DFT results

DFT (PBEsol) gives Na2TiCrSe4 [P2/m, #10] a spin polarisation near the Fermi level of 82.50 %, a polycrystalline shear modulus in the Voigt-Reuss-Hill approximation of 28.41 GPa, a Young's modulus E in the Hill approximation of 71.81 GPa, a highest spin moment of any atom of 3.077 μ_B, a ν_VRH of 0.264 and a v_L (polycrystal) of 4.358 km s⁻¹.
hybrid DFT (HSE06) gives Li3TaO4 (lithium orthotantalate) [C2/m, #12] a calculated bandgap of 4.34 eV. In experiments on Li3TaO4 (alloy, Fm-3m), the band gap is 4.65 eV.
DFT (r2SCAN) gives InAsO4 (indium arsenate) [Cmmm, #65] a highest Γ-point phonon frequency of the simulation cell of 800.0 1/cm.
DFT (r2SCAN) gives ZnSiO3 (zinc metasilicate) [R3c, #161] an ε_s of 24.2.